Simulation summary

As measured, unstrained AgGaSe2 (I-42d) has a highest zone-centre phonon of 252.1 cm⁻¹ (polarised infrared spectroscopy). r2SCAN predicts that chalcopyrite AgGaSe2 (space group I-42d) (+2.4% uniaxial strain along [110]) (remark: without LO-TO splitting) has a maximum zone-center phonon frequency (no LO-TO splitting) of 242 1/cm.
Experimentally, MgS (Fm-3m) has a highest zone-centre phonon of 240 cm⁻¹ (infrared spectroscopy). WC predicts that MgS (space group F-43m) (remark: without LO-TO splitting) has a maximum zone-center phonon frequency (no LO-TO splitting) of 340 1/cm.
r2SCAN gives rhombohedral Na2SnGeCl6 (space group R3) (remark: without LO-TO splitting) a maximum zone-center phonon frequency (no LO-TO splitting) of 295 1/cm.
r2SCAN gives calcium ferrite-type strontium indate (-1.2% uniaxial strain along [001]) (remark: without LO-TO splitting) a maximum zone-center phonon frequency (no LO-TO splitting) of 618 1/cm.
As measured, unstrained GaSe (hexagonal layered (beta), P63/mmc) has a highest zone-centre phonon of 306.4 cm⁻¹ (single crystal, Raman scattering). HSE06+D3 predicts that 2H beta-gallium selenide (-0.75% uniaxial strain along [1-100]) (remark: without LO-TO splitting) has a maximum zone-center phonon frequency (no LO-TO splitting) of 312 1/cm.
PBEsol predicts that rhombohedral La2PdTe (lanthanum palladium telluride) (space group R-3m) (remark: without LO-TO splitting) has a maximum zone-center phonon frequency (no LO-TO splitting) of 137 1/cm.
r2SCAN predicts that rhombohedral B2Al2P3Sb (space group R3m) (remark: without LO-TO splitting) has a maximum zone-center phonon frequency (no LO-TO splitting) of 749 1/cm.
HSE06 gives tetragonal Y-Au-In compound Y3Au2In (space group P4/mmm) (+2% biaxial strain in the (100) plane, other dimensions held) (remark: without LO-TO splitting) a maximum zone-center phonon frequency (no LO-TO splitting) of 159 1/cm.
r2SCAN gives Mo2RhAl (space group Pmmm) (remark: without LO-TO splitting) a maximum zone-center phonon frequency (no LO-TO splitting) of 348 1/cm.
PBEsol predicts that monoclinic LuFCl2 (space group C2/c) (at 16 GPa) (remark: without LO-TO splitting) has a maximum zone-center phonon frequency (no LO-TO splitting) of 581 1/cm.
LDA predicts that trigonal InPbO3 (indium lead oxide) (space group P-31m) (remark: without LO-TO splitting) has a maximum zone-center phonon frequency (no LO-TO splitting) of 628 1/cm.
r2SCAN gives Mg3V2O8 (space group R-3m) (remark: without LO-TO splitting) a maximum zone-center phonon frequency (no LO-TO splitting) of 875 1/cm.
r2SCAN+rVV10 gives GeSb2STe3 (space group R3m) (remark: without LO-TO splitting) a maximum zone-center phonon frequency (no LO-TO splitting) of 214 1/cm.
r2SCAN predicts that monoclinic Ag3NbS2TeSe (space group Cm) (-2% biaxial strain in the (001) plane) (remark: without LO-TO splitting) has a maximum zone-center phonon frequency (no LO-TO splitting) of 391 1/cm.
PBEsol gives monoclinic In3Ga3Sb2P4 (space group Cm) (-0.8% biaxial strain in the (001) plane) (remark: without LO-TO splitting) a maximum zone-center phonon frequency (no LO-TO splitting) of 344 1/cm.
PBEsol predicts that monoclinic Mn2CdHgS3Se (space group Pm) (on the lattice of Zn2CdHgS3Se) (remark: without LO-TO splitting) has a maximum zone-center phonon frequency (no LO-TO splitting) of 315 1/cm.
HSE12s gives tetragonal Ba3In2O5Se (space group P4/mmm) (remark: without LO-TO splitting) a maximum zone-center phonon frequency (no LO-TO splitting) of 716 1/cm.
PET-OMat-S (machine-learned potential) predicts that Sc4NiIr3 (space group I4/mmm) (remark: without LO-TO splitting) has a maximum zone-center phonon frequency (no LO-TO splitting) of 327 1/cm.
r2SCAN+D3(BJ) predicts that trigonal InGaTe2 (indium gallium telluride) (space group P3m1) (+2.4% biaxial strain in the (0001) plane) (remark: without LO-TO splitting) has a maximum zone-center phonon frequency (no LO-TO splitting) of 241 1/cm.
HSE03 predicts that C54 TiGe2 (space group Fddd) (remark: without LO-TO splitting) has a maximum zone-center phonon frequency (no LO-TO splitting) of 318 1/cm.
PBEsol gives Sc2S2Te (space group Immm) (+4.5% biaxial strain in the (100) plane) (remark: without LO-TO splitting) a maximum zone-center phonon frequency (no LO-TO splitting) of 294 1/cm.
r2SCAN predicts that ZrNb2 (space group Cmcm) (remark: without LO-TO splitting) has a maximum zone-center phonon frequency (no LO-TO splitting) of 206 1/cm.
PBEsol predicts that ZnZrNi2 (space group P4/mmm) (on the lattice of MgZrNi2) (remark: without LO-TO splitting) has a maximum zone-center phonon frequency (no LO-TO splitting) of 173 1/cm.
PBEsol predicts that chalcopyrite CuTlTe2 (-1.5% biaxial strain in the (001) plane) (remark: without LO-TO splitting) has a maximum zone-center phonon frequency (no LO-TO splitting) of 190 1/cm.
PBEsol gives MgPt2Si2 (space group C2/m) (remark: without LO-TO splitting) a maximum zone-center phonon frequency (no LO-TO splitting) of 431 1/cm.
PET-MAD-S 1.6 (machine-learned potential) gives beta-molybdenum digermanide (-3.6% uniaxial strain along [100], other dimensions held) (remark: without LO-TO splitting) a maximum zone-center phonon frequency (no LO-TO splitting) of 255 1/cm.
GFN1-xTB (tight binding) predicts that trigonal Sn6SiC (space group P3m1) (+1.5% biaxial strain in the (0001) plane, other dimensions held) (remark: without LO-TO splitting) has a maximum zone-center phonon frequency (no LO-TO splitting) of 543 1/cm.
rVV10 predicts that monoclinic TaNb2S6H3 (space group Cm) (on the lattice of TaNb2Se6H3) (remark: without LO-TO splitting) has a maximum zone-center phonon frequency (no LO-TO splitting) of 1227 1/cm.
r2SCAN predicts that tetragonal FeCu4S4 (iron copper sulfide) (space group I-42m) (at 3 GPa) (remark: without LO-TO splitting) has a maximum zone-center phonon frequency (no LO-TO splitting) of 390 1/cm.
PBEsol gives cubic Ru3NbN4 (ruthenium niobium nitride) (space group Pm-3m) (remark: without LO-TO splitting) a maximum zone-center phonon frequency (no LO-TO splitting) of 379 1/cm.
r2SCAN predicts that CdTi2C (space group R3m) (remark: without LO-TO splitting) has a maximum zone-center phonon frequency (no LO-TO splitting) of 639 1/cm.
MACE-MPA-0 (machine-learned potential) predicts that orthorhombic TiHf2NbC4 (titanium hafnium niobium carbide) (space group Pmm2) (remark: without LO-TO splitting) has a maximum zone-center phonon frequency (no LO-TO splitting) of 667 1/cm.